Computed values

Compound & Space group & Case & Functional & Remark & Result & experiment \\
\hline
HfSe3 & P21/m & Co substituting for Se (site 1 of 3), 1 in 24 & DD-PBE0 & - & calculated energy separation between the highest filled and lowest empty states 0.000 eV; total magnetic moment per cell 3 μB; maximum spin magnetic moment on a single atom 1.846 μB & - \\
Hf6CuTe2 & - & (10-10) film, about 13 Å thick (on the ordered crystal's own axes), with Zr for the outermost Hf & HSE06 & - & magnetization M 0.22 Bohr magnetons per atom & - \\
FeCoNiAl & No. 216 & - & PBEsol & - & density of states within about 0.4 eV of the Fermi energy 0.962 states/eV per atom; spin polarisation near the Fermi level -58.04 %; maximum spin magnetic moment on a single atom 2.724 μB & - \\
SrCl$_{4}$ & No. 2 & - & PBEsol & - & formation energy per atom -1.53 eV/atom & - \\
NaZr$_{2}$AsTe$_{2}$ & No. 166 & neutral As vacancy ($\mathrm{V_{As}}$), relative to the pure elements, supercell of 24 atoms & PBEsol & - & defect formation energy 4.08 eV & - \\
ZrCo4P2 & P42/mnm & neutral Zr vacancy, 28-atom cell & LDA & - & density of states within about 0.4 eV of the Fermi energy 1.080 states/eV per atom; total magnetic moment per cell 0.004 μB; maximum spin magnetic moment on a single atom 0.003 μB & - \\
Bi$_{3}$As$_{5}$Te$_{6}$ & No. 6 & - & PET-OMat-S+D3(BJ) (machine-learned potential) & - & bulk modulus K 43 GPa & - \\
Pt$_{2}$Cu & No. 141 & - & HSEsol+SOC & doubtful & density of states within about 0.4 eV of the Fermi energy 0.316 states/eV per atom & - \\
Ca$_{3}$La$_{2}$ & No. 166 & - & HISS & - & calculated E$_{g}$ 0.00 eV & - \\
MnAl & - & (100) film, about 8 Å thick (on the ordered crystal's own axes), with In for the outermost Al & PBEsol & - & magnetization M 1.10 Bohr magnetons per atom & - \\
Zr2V3Pt & P63/mmc & - & r2SCAN+SOC & doubtful: it includes the strain energy of another functional's geometry & formation energy per atom -0.47 eV/atom & - \\
TaNb$_{5}$As$_{2}$P$_{4}$ & No. 1 & neutral P vacancy ($\mathrm{V_{P}}$) (site 3 of 4), 48-site supercell & optB88-vdW & - & calculated energy separation between the highest filled and lowest empty states 0.000 eV & - \\
Cs3TaO4 & I-42m & (100) surface, 15.3 Å film & HSE12s & - & ionization energy 5.68 eV & - \\
In$_{3}$PAs$_{2}$ & No. 186 & neutral F interstitial ($\mathrm{F_{i}}$), 36-site supercell & HSE06 & - & calculated largest gap near E$_{F}$ 0.682 eV; calculated energy separation between the highest filled and lowest empty states 0.000 eV & undoped In3PAs2 (alloy, F-43m): band gap 0.7 eV (0 K, transmission edge and photoluminescence) \\
Ga$_{3}$Al$_{2}$N$_{3}$Sb$_{2}$ & No. 8 & - & r2SCAN & - & mass per unit volume 5.199 g/cm³; average nearest-neighbor distance 2.058 Å; a-axis length 20.85 Å; lattice constant b 3.222 Å; cell parameter along the c axis 5.279 Å; β (conventional cell) 98.68 deg & - \\
GeSi$_{3}$C$_{3}$Sn & No. 156 & neutral interstitial Ge ($\mathrm{Ge_{i}}$), 48-site supercell & r2SCAN+SOC & doubtful: the cells may differ in a second way, such as a distortion that only some of them made, so their differences needn't come from the stated change & density of states within about 0.4 eV of the Fermi energy 0.103 states/eV per atom & - \\
Ta$_{5}$V$_{4}$Mo & No. 8 & - & r2SCAN & - & V–neighbour distance averaged over the 8 closest atoms 2.726 Å; Ta–neighbour distance averaged over the 8 closest atoms 2.763 Å & - \\
orthorhombic CuGeO3 & Pmma & Te substituting for Ge, 1 in 6 & HSE06 & not the ground state; doubtful: it includes the strain energy of another functional's geometry & substitution energy 4.01 eV & - \\
(101)-oriented Nb$_{5}$Mo$_{4}$Cu surface & No. 123 & 9.4-Å-thick slab & r2SCAN & - & work function φ 3.56 eV & - \\
Ta2Co3Cu3 & Cm & (010) surface, 9.0 Å film & PBEsol & - & work function φ 4.57 eV & - \\
CsRbNa$_{4}$Ag$_{6}$P$_{4}$ & No. 10 & - & HSE06 & - & RbNa$_{2}$Ag$_{3}$P$_{2}$–CsNa$_{2}$Ag$_{3}$P$_{2}$ mixing energy (R-3m endmembers as reference) 0.621 meV/atom & - \\
MgZn$_{3}$W$_{4}$O$_{16}$ & No. 3 & neutral Zn antisite on the W site ($\mathrm{Zn_{W}}$) (site 1 of 3), 24-site supercell & HLE16 & - & total magnetic moment per cell 4 μB; maximum spin magnetic moment on a single atom 0.944 μB & - \\
TeAsCl & - & nanosheet & r2SCAN & doubtful & ionization energy 5.50 eV & - \\
TlC4O2F2 & P-1 & - & MS-PBEl & - & calculated largest gap near E$_{F}$ 3.218 eV; calculated energy separation between the highest filled and lowest empty states 3.218 eV & - \\
PdAg4Sn & C2/m & - & PBEsol & - & min. optical phonon freq. at Γ (imag. as negative) 74.36 cm^-1 & - \\
Na$_{5}$LiBi$_{2}$O$_{8}$ & No. 65 & - & HSE06 & - & calculated E$_{g}$ 2.33 eV & - \\
Au2Ag3In2 & C2/m & Pd substituting for Ag (next to 5 Ag, 4 Au and 3 In), 1 in 12 & PBEsol & - & density of states within about 0.4 eV of the Fermi energy 0.269 states/eV per atom & - \\
Ca2Ti3PbO10 & P-1 & - & MACE-MPA-0+D3(BJ) (machine-learned potential) & - & Voigt–Reuss–Hill shear modulus 44.87 GPa; polycrystalline Young's modulus (Hill) 117.8 GPa; highest Γ-point phonon frequency of the simulation cell 804.7 cm^-1; CaTi$_{2}$O$_{5}$–CaPb$_{2}$O$_{5}$ mixing energy (P-1 endmembers as reference) 7.269 meV/atom; Voigt-Reuss-Hill Poisson ratio ν$_{VRH}$ 0.313; polycrystalline longitudinal sound velocity 5.955 km s⁻¹ & - \\
ordered AlP$_{0.25}$As$_{0.75}$ & No. 38 & - & r2SCAN & - & a-axis length 3.979 Å; lattice constant b 7.955 Å; cell parameter along the c axis 11.24 Å & - \\
Ba2CuGeSi2 & Fmmm & neutral Cu vacancy, 24-atom cell, from the pure elements & LDA & doubtful: it includes the strain energy of another functional's geometry & defect formation energy 1.09 eV & - \\
CsCdAs & No. 129 & - & PBEsol & - & average volume per atom 30.6 A^3/atom & - \\
TiTaNbRu$_{3}$ & No. 99 & neutral Nb antisite on the Ta site ($\mathrm{Nb_{Ta}}$), 24-site supercell & vdW-DF-cx & - & density of states within about 0.4 eV of the Fermi energy 0.786 states/eV per atom & - \\